First-principles data

## monoclinic Ti2Co2NiAl (P2/m)
HSE06 results
volume: 13 Å³/atom

## tetragonal Fe2IrAl3 (P4/mmm)
HSE06 results
remark: doubtful
volume: 13 Å³/atom

## In3Al3NP5 (P3m1), at 1.5 GPa
r2SCAN results
volume: 21 Å³/atom

## Mg2In2Se5 (P-3m1)
r2SCAN+D4 results
volume: 26 Å³/atom

## hexagonal HfNiP (P-6m2), +1.2% biaxial strain parallel to (0001)
r2SCAN results
volume: 15 Å³/atom

## FrRhF6 (R-3)
r2SCAN+rVV10 results
volume: 17 Å³/atom

## tetragonal Ca2La4Sn2ON (I4/mmm)
r2SCAN results
volume: 25 Å³/atom

## Y2ZrInO (P4/mmm)
r2SCAN results
volume: 21 Å³/atom

## tetragonal Al3P2N (P-4m2)
r2SCAN+D4 results
volume: 16 Å³/atom

## orthorhombic TiNbRu4Al2 (Pmm2)
GAM results
volume: 15 Å³/atom

## dolomite-type BaB2SnO6
r2SCAN results
volume: 13 Å³/atom

## monoclinic Pd2SiGe2 (Cm)
BEEF-vdW results
volume: 19 Å³/atom

## tetragonal Ti4Zn (I4/mmm)
HSEsol results
remark: doubtful: it relaxed to a cell whose proportions differ from the given one's by over 8%
volume: 16 Å³/atom

## Ti2NbC (C2/m)
MS-B86bl results
volume: 14 Å³/atom

## trigonal NbMoGe2 (P3m1)
r2SCAN results
volume: 17 Å³/atom

## monoclinic BiTe2 (C2/m)
BEEF-vdW results
volume: 39 Å³/atom

## trigonal InGa3As3Sb (P3m1)
PBE0 results
volume: 26 Å³/atom

## γ''-NbNi3 (I4/mmm), +2% uniaxial strain along [001]
r2SCAN results
volume: 12 Å³/atom
observed: unstrained NbNi3 (I4/mmm): volume = 12.14 Å³/atom (diffraction)

## hexagonal RbBaSb (P63/mmc)
AM05 results
volume: 41 Å³/atom

## tetragonal MnCoZn4 (P4/mmm), ε_[100] = -3%, uniaxial
r2SCAN results
remark: doubtful
volume: 14 Å³/atom

## Mg2SSe (R-3m), at 2.5 GPa
PBEsol results
volume: 18 Å³/atom

## monoclinic CaLaLiS3 (C2/m)
r2SCAN results
volume: 23 Å³/atom

## monoclinic Ge2BiSbTe5 (Cm)
PBEsol results
volume: 31 Å³/atom

## monoclinic In2GaAlP4 (Cm)
SOGGA11 results
volume: 23 Å³/atom